CuMg2BS4 (space group I-4), elements: metals by r²SCAN => lowest energy change on exchanging the positions of two dissimilar atoms 0.35 eV
orthorhombic SrCu2O3 (space group Cmmm, orthorhombic) by r2SCAN+U => volumetric mass density 5.50 g/cm^3, energy relative to competing phases 10 meV atom⁻¹
monoclinic Y5Nb2O12 (310) (space group C2/m, monoclinic) by r²SCAN => surface energy per unit area 1.20 J/m2
hexagonal Pt2InSn (space group P6_3/mmc, hexagonal) by r²SCAN => mean atomic volume 19.2 Å^3/atom
orthorhombic SrO3 (space group Aea2, orthorhombic), Rb replacing Sr by the study of a defect (r2SCAN, against HSE06's band edges, with one trapped carrier's self-interaction removed) => defect formation energy at mid-gap under the most favorable growth conditions -0.17 eV
orthorhombic Ti3GaC (150) (space group Cmcm, orthorhombic) by PBEsol => vacuum work function 3.79 eV
hexagonal CaAl5 (21-30) (space group P6/mmm, hexagonal) by r2SCAN+rVV10 => surface energy per unit area 1.05 J/m2
Mg2Ga2O5 (space group Ima2) by r2SCAN+rVV10 => mean atomic volume 10.2 Å^3/atom
Ti4CN2 (space group Cmcm), (001) surface by r²SCAN => vacuum work function 3.69 eV
hexagonal Hf2GeC (space group P6_3/mmc, hexagonal) by r²SCAN => G 103 GPa, Young's modulus E 257 GPa
orthorhombic KSrVO4 (space group Pnma, orthorhombic) by r²SCAN => mean atomic volume 15.4 Å^3/atom; vs expt.: volume 15.30 Å³/atom (diffraction)
double perovskite Ba2InNbO6 (211) by r²SCAN => surface energy per unit area 1.30 J/m2